Simulation summary

1. GaBNP(11-20) (#160), thickness t = 6.4 Å: PBE+D4 CBM depth below vacuum 4.02 eV
2. Pb4SnS5(11-20) (#166), thickness t = 6.3 Å: DFT (PBE) CBM depth below vacuum 3.86 eV
3. ordered W0.5Mo0.5Te2 (#8), 2D sheet, 1 layer thick: DFT (r2SCAN) CBM depth below vacuum 3.77 eV
4. As2Se3, sheet: DFT (PBEsol) CBM depth below vacuum 3.82 eV
5. CuGaS2(100) (#31), thickness t = 7.5 Å: r2SCAN+D3(BJ)-ATM CBM depth below vacuum 3.91 eV
6. ScInS3 (Cm), (010) surface, 7.6 Å film: DFT (r2SCAN) CBM depth below vacuum 4.83 eV
7. ordered In0.5Ga0.5S (#160), 2D sheet, 2-layer slab: PBE+D3 (remark: doubtful) CBM depth below vacuum 4.31 eV
8. Sb2Se2Te (#160), 2D sheet, 1 layer thick: r2SCAN+D4 (remark: doubtful) CBM depth below vacuum 4.08 eV
9. ordered Si0.5Ge0.5(11-20) (#160), 6.0 Å layer with hydrogen surface passivation: DFT (PBE) CBM depth below vacuum 3.30 eV
10. Sb2SeTe2 (#160), 2D sheet, 2-layer slab: DFT (r2SCAN) (remark: doubtful) CBM depth below vacuum 4.87 eV
11. In2CTe (R3m), (11-20) surface, 3.9 Å film: WC CBM depth below vacuum 3.83 eV
12. ordered LiCl0.5I0.5(11-20) (#166), thickness t = 8.0 Å: hybrid DFT (HSE06) CBM depth below vacuum 1.82 eV
13. antimonselite (Sb2Se3), 2D sheet, 1 layer thick: HSE06@PBE CBM depth below vacuum 4.23 eV; vs experiment: Sb2Se3 (Pnma): electron affinity = 4.15 eV
14. β-Ga2O3 (C2/m), (100) surface, 18.2 Å film: DFT (r2SCAN) CBM depth below vacuum 4.79 eV; vs experiment: electron affinity = 4 eV (single crystal, (100) face, photoemission spectroscopy)
15. NaBeAs (P63/mmc), (11-20) surface, 3.8 Å film: DFT (r2SCAN) CBM depth below vacuum 2.26 eV
16. SnSSe (#186), 2D sheet, 2-layer slab: HSE06@PBE (remark: doubtful) CBM depth below vacuum 5.50 eV